InN<sub>4</sub>Sc<sub>2</sub>Y (P4/mmm, #123)
functional: DFT (LDA)
V/N: 12.1 Å³ per atom

AgCuFr<sub>2</sub>OS<sub>3</sub> (Cm, #8)
functional: AM05+U
V/N: 34.3 Å³ per atom

GaIn<sub>4</sub>Sc<sub>6</sub>Sn (I4/mmm, #139)
functional: r2SCAN+D3(BJ)-ATM+SOC
V/N: 21.4 Å³ per atom

CCaN<sub>2</sub> (R-3m, #166)
functional: DFT (r2SCAN)
V/N: 14.6 Å³ per atom
expt.: volume 14.54 Å³/atom (diffraction)